Calculated properties

* Hf3Se2S7 in #2: HSE06+D3 volume 20.1 Å³ per atom
* Bi2HgS4 in #227: r2SCAN+D4 volume 26.9 Å³ per atom [measured: Bi2HgS4 (C2/m): volume = 25.32 Å³/atom (diffraction)]
* SiBr2 in #63: r2SCAN+rVV10 volume 32.8 Å³ per atom [measured: SiBr2 (C2/c): volume = 34.42 Å³/atom (250 K, diffraction)]
* Na2SnSe3 in #9: r2SCAN+rVV10 volume 30.0 Å³ per atom
* Na13Sn3Se2 in #139: r²SCAN volume 27.7 Å³ per atom
* V2SnC MAX phase in P63/mmc: r²SCAN volume 13.5 Å³ per atom
* AgPbO2 in #12: r²SCAN volume 17.9 Å³ per atom
* Cd2OF2 in #15: rev-vdW-DF2 volume 14.9 Å³ per atom